At the PBEsol level, CoFe (space group Pm-3m, no. 221) shows a volume per atom of 11 Å³/atom. Experiment gives it a volume of 11.66 Å³/atom (diffraction).
According to PBE, the neutral point defect V_Mo (site 1 of 2) in δ-MoN (space group P63mc, no. 186) (32 atoms/cell) has a mean density of states in a window of roughly ±0.4 eV centred on E_F of 0.440 states/eV per atom.